DFT results

formula, symmetry, case, measured, theory, result
orthorhombic AlInAsSb, "Pmm2, #25", on the lattice of InAlPSb, -, DFT (PBEsol), theoretical band gap Eg 0.28 eV
rhombohedral MgTiO3 (magnesium titanate), "R3m, #160", -, MgTiO3 (R-3): static permittivity = 18.2 (microwave dielectric measurement), DFT (PBE), static dielectric constant 61.4